Calculated properties

- SrMnSiO5 in Cmce: r²SCAN+U magnetic moment 0.0 μB/atom
- NbO₄Pd in P2₁/c: r²SCAN magnetic moment 0.0 μB/atom
- Co₂IrRu in I4̄m2: r²SCAN magnetic moment 1.0 μB/atom
- NbCrCo2 in Cmcm: r²SCAN magnetic moment 1.3 μB/atom
- Fe₂LiNbP₂ in Pmma: GGA-PBEsol (remark: the magnetic order is undecided) magnetic moment 0.0 μB/atom
- MoO in P4̄m2: r²SCAN+U magnetic moment 0.0 μB/atom
- MnPd₂ in P4/mmm: r²SCAN magnetic moment 0.0 μB/atom
- Ge5OSe4 in P21/c: r²SCAN magnetic moment 0.0 μB/atom
- FeMn₂Ru in I4/mmm: r²SCAN magnetic moment 0.0 μB/atom
- Bi₂O₇W in C2: r²SCAN+rVV10 magnetic moment 0.0 μB/atom
- Fe₂O₃SeSi in Pbcm: r²SCAN+rVV10 magnetic moment 0.0 μB/atom
- Ga₅Sb₃Sr in P4̄3m: r²SCAN+rVV10 magnetic moment 0.0 μB/atom
- Fe₃Ge in P6₃/mmc: r²SCAN magnetic moment 1.9 μB/atom [measured: Fe3Ge (hexagonal DO19, P63/mmc): saturation moment per atom 1.637 μB (5 K, VSM magnetometry)]
- Ca10Ni29H34 in P4/mmm: r²SCAN (remark: the magnetic order is undecided) magnetic moment 0.2 μB/atom
- YMo2N5 in Cmcm: r²SCAN magnetic moment 0.0 μB/atom
- O₂Sr in P6₃/mmc: r²SCAN magnetic moment 0.0 μB/atom
- BiSe₆SrY₂ in Pc: r²SCAN magnetic moment 0.0 μB/atom
- La₂Th₃ in I4/mmm: r²SCAN+rVV10 magnetic moment 0.0 μB/atom
- Al₂BeInN₅Si in P1: HSE magnetic moment 0.0 μB/atom
- FeO₁₀SbSc₄ in Pm: r²SCAN+U magnetic moment 0.0 μB/atom
- BiO₅Ti₂ in P4/mmm: r²SCAN+U+rVV10 magnetic moment 0.0 μB/atom
- Mg₃SSb₂ in P6̄m2: rev-vdW-DF2 magnetic moment 0.0 μB/atom
- As₄MgNi₅ in P3̄m1: r²SCAN+rVV10 magnetic moment 0.0 μB/atom
- N₆SnW₂Zr in P1: r²SCAN+rVV10 magnetic moment 0.0 μB/atom